Calculated properties

In experiments on CaCl2 (Pnnm), the volume is 28.09 Å³/atom (diffraction). With PBE+D3(BJ), we obtain for CaCl2 (#164) a volume of 27.5 Å³/atom.
Calculations on neutral scandium on the germanium site (next to 4 Ga, 2 Ge, 4 Sc and 2 Zr) in ScZrGa2Ge2 (#38) (36 atoms per supercell) with LDA yield a density of states within about 0.4 eV of the Fermi level of 0.483 states/eV per atom.